At the r2SCAN level, IrSn3Y5 (Pnma, No. 62) shows a K0 of 70 GPa.

At the r2SCAN+rVV10 level, KSr2Cr4P4 (C2/m) shows a K0 of 27 GPa.

At the r2SCAN+rVV10 level, Ge2MgNaScSe6 (P312, No. 149) shows a K0 of 30 GPa.

According to r2SCAN, Ge2Hf (Pmmn, No. 59) has a K0 of 118 GPa.

According to r2SCAN, HfLi2O3 (C2/c, No. 15) has a K0 of 114 GPa.

At the r2SCAN+rVV10 level, AsCs3 (P6_3cm, No. 185) shows a K0 of 11 GPa.

According to r2SCAN+rVV10, HSn7 (P-3m1, No. 164) has a K0 of 36 GPa.

At the r2SCAN level, AlCoNb (Pnma, No. 62) shows a K0 of 131 GPa.

According to r2SCAN, CuHgTi2 (P4/nmm, No. 129) has a K0 of 123 GPa.

At the r2SCAN level, C4CrTi3 (P6_3/mmc, No. 194) shows a K0 of 267 GPa.

According to r2SCAN, CoNiSi2 (P2_1/m, No. 11) has a K0 of 191 GPa.

According to r2SCAN, Hf2RuSb2 (P-4m2, No. 115) has a K0 of 114 GPa.

At the r2SCAN+U level, O3W (I23, No. 197) shows a K0 of 45 GPa. Measurements on O3W (P21/c) find a bulk modulus of 27 GPa.

At the r2SCAN level, Co2InSc2 (P4/mbm, No. 127) shows a K0 of 91 GPa.

At the r2SCAN+rVV10 level, AsLa3Te3 (R3c, No. 161) shows a K0 of 58 GPa.

At the PBEsol level, La6AsS5 (C2/m) shows a K0 of 86 GPa.

According to r2SCAN, Na3O5Re (P3_121, No. 152) has a K0 of 50 GPa.

According to r2SCAN, YZn2 (P6/mmm) has a K0 of 75 GPa.

According to r2SCAN, Mn2AgAl (P4/mmm) has a K0 of 93 GPa.

At the r2SCAN level, O6SnTi2 (P321, No. 150) shows a K0 of 219 GPa.

According to r2SCAN, Y3ScO6 (R3) has a K0 of 155 GPa.

According to r2SCAN, O2Si (I-42d, No. 122) has a K0 of 201 GPa. In experiments on O2Si (amorphous, fused silica), the bulk modulus is 36.9 GPa (Corning 7940).

At the r2SCAN level, Au2Mo3Si6 (Immm, No. 71) shows a K0 of 182 GPa.

At the r2SCAN level, KO16Sc3Ta2W2 (P2/c, No. 13) shows a K0 of 121 GPa.

At the r2SCAN+rVV10 level, CaO6SnTe (P-31c, No. 163) shows a K0 of 112 GPa.

According to r2SCAN, B4Na6O16SSn2 (Fd-3, No. 203) has a K0 of 70 GPa.

According to r2SCAN, Al2BaC2 (I4/mcm, No. 140) has a K0 of 69 GPa.

At the r2SCAN+rVV10 level, InNaTe5Zn3 (P2_13, No. 198) shows a K0 of 35 GPa.

At the r2SCAN+rVV10 level, LiVO2(OH)2 (C2/c) shows a K0 of 54 GPa.

According to r2SCAN+D4, Ga2S2Si (P-3m1, No. 164) has a K0 of 38 GPa.

According to r2SCAN, Ga3N3OZn (P1, No. 1) has a K0 of 180 GPa.

At the r2SCAN level, MgO4S (R-3c, No. 167) shows a K0 of 97 GPa. When MgO4S (Cmcm) is measured, the bulk modulus is 64.11 GPa (neutron powder diffraction to 6.4 GPa at room temperature).